crystal, space group, system, measured, functional, remark, electron effective mass [mₑ]
C4H4N6S2, C2/c, -, -, HSE06+D3(BJ), doubtful, 4.56
trigonal Al6Te2Se3S, "P3m1, #156", (0001) plane strained biaxially by -2%, -, HSEsol, -, 0.46
alpha-CF4, -, under 1 GPa, -, DFT (LDA), -, 1.38
monoclinic Pb3CdSeTe3, "Cm, #8", -, -, GLLB-SC, -, 0.21
orthorhombic ordered Cd0.5Hg0.5S, "Pna21, #33", "(001)-plane biaxial strain: +1.5%, cell clamped out of plane", -, r2SCAN+SOC, -, 0.08
rhombohedral In4Al3Sb7, "R3m, #160", "29% unlike-species pairs, R3m ordering", -, DFT (r2SCAN), -, 0.05
monoclinic NaO2Cl, "C2/c, #15", -, -, DFT-PBEsol, -, 1.11
triclinic C14H12N2O4, "P-1, #2", (001) plane strained biaxially by -0.8%, -, r2SCAN+D3(BJ), doubtful: the cell may not be fully relaxed, 3.39
tetragonal Sr4ZnCdSi4O2S12, "P-4, #81", "+3% [100] uniaxial strain, lateral dimensions fixed", -, r2SCAN+D3(BJ)-ATM, -, 0.39
monoclinic Rb2HfCl4Br2, "C2/m, #12", -, -, hybrid DFT (HSE06), doubtful, 1.65
cubic SrTiO3, "Pm-3m, #221", +3% shear deformation between [001] and [110], "SrTiO3 (Pm-3m): electron mass 1.5 mₑ (a cyclotron mass, at a low temperature, by quantum oscillations, on electron-doped single crystals)", DFT (LDA), -, 0.52
orthorhombic GaAlSe3, "Cmc21, #36", (010) plane strained biaxially by -1.2%, -, r2SCAN+D3(BJ), -, 0.38